[WC] tricalcium silicate (#186), F substitutional on O (F(O)) (site 3 of 3), 1-in-20 replacement (remark: doubtful: it includes the strain energy of another functional's geometry): substitution energy E_sub = 2.02 eV
[PET-OMAD-S (machine-learned potential)] yttrium gallium telluride (Y2GaTe) (#166): elastic tensor component C44 = 55.92 GPa, Voigt-Reuss-Hill Poisson ratio ν_VRH = 0.296, aggregate compressional wave velocity V_P = 4.151 km/s, polycrystalline transverse sound velocity = 2.234 km/s, Debye temperature (elastic) = 249.3 K
[HSE12s] sodium copper trifluoride(001) (#62), 5.4-Å-thick slab: E_vac − E_CBM = 2.54 eV
[GGA-PBEsol] Sn3PtS7Te (R3m), neutral S-on-Sn antisite, 24-atom cell, from the pure elements: E_form = 2.30 eV
[r²SCAN] Sc-Ag-Bi compound Sc6Ag5Bi (#12): near-Fermi-level density of states (DOS, window half-width ≈ 0.4 eV) = 0.885 states/eV per atom
[GGA-PBEsol] scandium cobalt silicide (Sc2CoSi2) (#12), Bi substitutional on Si (Bi(Si)) (next to 1 Co, 7 Sc and 1 Si), doped with 8.33% bismuth: near-Fermi-level density of states (DOS, window half-width ≈ 0.4 eV) = 0.678 states/eV per atom
[r2SCAN+rVV10] anti-bixbyite magnesium nitride: calculated maximum bandgap in the neighbourhood of the Fermi energy = 2.201 eV, calculated energy gap between occupied and unoccupied states = 2.201 eV [lab value: band gap = 2.8 eV]
[r²SCAN] LiNi2P2 (I4/mmm), neutral Ni vacancy, 25-atom cell, from the pure elements: E_form = 1.28 eV
[r²SCAN] Ti2Co (I4/mcm): average volume per atom = 14.7 Å³/atom [lab value: Ti2Co (Fd-3m): volume = 12.70 Å³/atom (diffraction)]
[TM] MgCd4S3Te2 (I-4m2), (100) surface, 6.5 Å film: E_vac − E_CBM = 3.91 eV
[rev-vdW-DF2] InSiS3 (#12), freestanding sheet, 2L: conduction-band effective mass = 0.56 m0
[rMS-RPBEl] Ca-Tl compound CaTl3 (#221): near-Fermi-level density of states (DOS, window half-width ≈ 0.2 eV) = 0.537 states/eV per atom, average Fermi velocity = 9.152 10⁵ m/s